crystal	space group	case	expt.	functional	remark	result
orthorhombic MgGeN$_{2}$(0 1 0) slab	-	6.6 Å thick layer	-	GGA-PBEsol	-	ionization energy 5.47 eV
(010) NbHfO4 surface	Pmmn, orthorhombic	7.2-Å-thick slab	-	DFT-LDA	-	ionization energy 3.70 eV
GeBiSb$_{3}$Te$_{7}$	No. 156	neutral antimony vacancy (V$_{\mathrm{Sb}}$) (site 3 of 3), 36-atom simulation cell, with respect to the elemental phases	-	r2SCAN+rVV10	-	defect formation energy 1.47 eV
Si$_{2}$CGe	No. 156	-	-	DFT-LDA	doubtful: it includes the strain energy of another functional's geometry	energy of formation 0.36 eV/atom
HfSSe	P21/m	-	-	PBE+rVV10L	-	hole mass (harmonic mean over directions) 0.287 m_e
ordered Mg$_{0.5}$Zn$_{0.5}$S$_{0.75}$Se$_{0.25}$	No. 156	chlorine dopant on a selenium site (Cl$_{\mathrm{Se}}$), biaxially strained by +1.6% in the ordered crystal's own (0001) plane, 1 out of 4	-	GGA-PBEsol	-	lattice constant a 4.007 Å; lattice constant c 12.78 Å; mean distance from the doped site to its 4 nearest neighbours 2.583 Å; change in volume per atom 0.613 %
SnHf$_{2}$S$_{6}$	-	two-dimensional (2D) nanosheet	-	r²SCAN	-	electron affinity 5.46 eV
Ta3CN2	Amm2	(010) surface, 13.7 Å film	-	MACE-MPA-0 (machine-learned potential)	-	surface energy 2.34 J/m2
ordered TiSe$_{0.5}$S$_{0.5}$	No. 44	-	-	rev-vdW-DF2	-	density of states within about 0.2 eV of the Fermi level 0.194 states/eV per atom
bcc Fe(1 1 1) slab	-	10.6 Å thick layer	Fe (Im-3m): mean surface energy = 1.95 J/m² (in ultra high vacuum or helium)	GGA-PBE	-	surface energy 2.74 J/m2
BiSbTe$_{3}$	No. 12	-	-	MACE-MPA-0 (machine-learned potential)	doubtful: it includes the strain energy of another functional's geometry	energy of formation -0.20 eV/atom
anti-CdCl2-type Y$_{2}$C(11$\bar{2}$0) slab	-	7.1 Å thick layer	Y2C (R-3m): work function = 2.9 eV (polycrystal, photoelectron spectroscopy)	r²SCAN	-	work function 2.82 eV
ordered In$_{0.5}$Ga$_{0.5}$S$_{0.5}$Se$_{0.5}$	-	two-dimensional (2D) nanosheet	-	PET-OMAD-S (machine-learned potential)	-	mean in-plane Young's modulus of the sheet 58.85 N/m
Mg2ZnCd5O8	Cm	-	-	r²SCAN	-	volume 14.6 Å³/atom
VNiSi	F-43m	(110) surface, 7.8 Å film	-	GGA-PBE	-	mean distance to the nearest neighbour 2.320 Å; distance between the film's outermost nuclei 5.949 Å; shortest distance between two atoms 2.276 Å
α-quartz SiO$_{2}$	-	neutral lithium interstitial (Li$_{\mathrm{i}}$), supercell of 27 atoms	undoped SiO2 (quartz, P3121): band gap = 9.0 eV (approximate)	GGA-PBEsol	-	computed widest gap near the Fermi level 5.437 eV; computed gap between filled and empty levels 0.000 eV